LDA run on CoCdCr4O8 in F-43m (remark: not the ground state) finished: net magnetization = 1.1 μB per atom
optB88-vdW run on LiMgIn2 in F-43m, at a pressure of 6 GPa finished: volume per atom = 20 Å3/atom
r2SCAN+rVV10 run on WMoTeSe3 in P1 finished: direction-averaged hole mass mh (harmonic mean) = 1.018 m_e
r²SCAN run on NaV8O13 in P1 finished: net magnetization = 0.0 μB per atom
GGA-PBEsol run on Ba2CeZrO6 in P4/mmm finished: length of lattice vector a = 6.096 angstrom, unit-cell parameter c = 4.297 angstrom, density = 6.260 g cm⁻³, mean nearest-neighbour distance = 2.295 angstrom, shortest Ba–X distance (X in the first shell) = 3.044 angstrom, d_max from Ba to its first coordination shell = 3.048 angstrom
revPBE+D3 run on NaInO2 (sodium indate) in R-3m, ε_biax = +2.4% in the (0001) plane, all other strains zero finished: theoretical smallest direct gap = 1.866 eV [observed: unstrained NaInO2 (rhombohedral delafossite, R-3m): band gap 3.9 eV (powder, diffuse reflectance spectroscopy)]
r²SCAN run on Pb3Ti2SnO9 in P4mm, biaxially strained by +0.75% in the (001) plane (remark: doubtful: it includes the strain energy of another functional's geometry) finished: energy difference ΔE with respect to the unstrained lattice = 0.112 meV/atom
rVV10 run on TeMo3O12 in Pm finished: E_f = -1.7 eV atom⁻¹
r²SCAN run on Zn2HfSiO6 in R3, at a pressure of 4 GPa finished: volume per atom = 10 Å3/atom
SevenNet-0 (machine-learned potential) run on ZnIn6GeN8 in P3m1 finished: volume per atom = 15 Å3/atom
GGA-PBE run on RbTlBi2O4 in C2, +1% strain applied along the [100] axis (remark: doubtful) finished: cell length b = 10.02 angstrom, unit-cell parameter c = 5.916 angstrom, d_max from O to its first coordination shell = 2.311 angstrom
HSE03 run on SnPtS2Se2 in C2/m finished: theoretical smallest direct gap = 1.497 eV
LAK run on HfSnSi2O8 in P2 (remark: doubtful: it includes the strain energy of another functional's geometry) finished: E_f = -2.7 eV atom⁻¹
GGA-PBE run on RbC8 (rubidium graphite) in P6/mmm, biaxially strained by +2% in the (0001) plane (remark: doubtful) finished: energy difference ΔE with respect to the unstrained lattice = 20.10 meV/atom
HSE06@PBE run on SrCaMoWO8 in I-4, biaxially strained by +2% in the (001) plane finished: theoretical energy band gap = 5.5 eV
PBE0@PBE run on cubic sodium molybdate, biaxially strained by +1.5% in the (111) plane finished: theoretical energy band gap = 6.9 eV [observed: unstrained Na2MoO4 (Fd-3m): optical gap 4.57 eV (absorption edge from [F(R)hv]^2 plot, UV-Vis diffuse reflectance)]
PBE+U+D3(BJ)-ATM run on ZrHfO4 in Pnc2 finished: volume per atom = 12 Å3/atom
GGA-PBEsol run on L10 PtNi in P4/mmm, at a pressure of 4 GPa finished: change in cell volume = -1.470 %
PW91 run on PbSr3F8 in C2/m (remark: doubtful: it includes the strain energy of another functional's geometry) finished: E_f = -3.6 eV atom⁻¹
GGA-PBE run on Sn2GeSiO8 in P2/m, +1.5% biaxial strain in the (001) plane finished: direction-averaged hole mass mh (harmonic mean) = 1.685 m_e, energy difference ΔE with respect to the unstrained lattice = 4.690 meV/atom, average in-plane normal stress (+ tensile, − compressive) = 4.683 GPa
GGA-PBE run on Sn2Hg3Se4Te in I4mm (remark: doubtful: it includes the strain energy of another functional's geometry) finished: E_f = -0.3 eV atom⁻¹
GGA-PBE run on Sr2FeOsO6 in Fm-3m finished: volume per atom = 13 Å3/atom
r²SCAN run on Heusler Ru2TiSn in Fm-3m, using the Ru2FeSn cell parameters finished: B0 = 267 GPa
SevenNet-l3i5 (machine-learned potential) run on YInP2 in P4/mmm finished: shear modulus (VRH average) = 28.85 GPa, Young's modulus (Voigt–Reuss–Hill average) = 77.16 GPa, C11 = 124.2 GPa, C12 = 65.64 GPa, C13 = 49.92 GPa, C33 = 131.0 GPa
GGA-PBEsol run on LiMnO2 (lithium manganese(III) oxide) in Fddd, biaxially strained by -2.25% in the (001) plane finished: volume per atom = 9 Å3/atom [observed: unstrained LiMnO2 (Pmmn): volume 9.24 Å³/atom (diffraction)]
rev-vdW-DF2 run on SnWSe4 in P2/m, at a pressure of 1 GPa finished: N(E) within ~0.2 eV of EF = 0.390 states/eV per atom
PET-OMAD-S (machine-learned potential) run on CdSiNCl in P3m1 (remark: doubtful: it includes the strain energy of another functional's geometry) finished: E_f = -0.1 eV atom⁻¹
GGA-PBE run on NbCo2Ga in P4/mmm finished: E_f = -0.2 eV atom⁻¹
PET-OMAD-S (machine-learned potential) run on Ga3AlN4 in Pmc21, -1.5% strain applied along the [100] axis finished: volume per atom = 11 Å3/atom
GGA-PBE run on ScIn2GaO6 in R3, +1% biaxial strain in the (0001) plane finished: length of lattice vector a = 5.461 angstrom, unit-cell parameter c = 14.25 angstrom, density = 5.960 g cm⁻³, mean nearest-neighbour distance = 2.080 angstrom, shortest In–X distance (X in the first shell) = 2.138 angstrom, d_max from In to its first coordination shell = 2.332 angstrom
EAM (force field) run on Mo2PtAg in Pmm2, -2.4% strain applied along the [010] axis finished: volume per atom = 17 Å3/atom
GGA-PBEsol run on TaNbN2 in Pmm2 finished: ΔE relative to the P-6m2 ordered structure (25% unlike pairs) = -0.607 meV/atom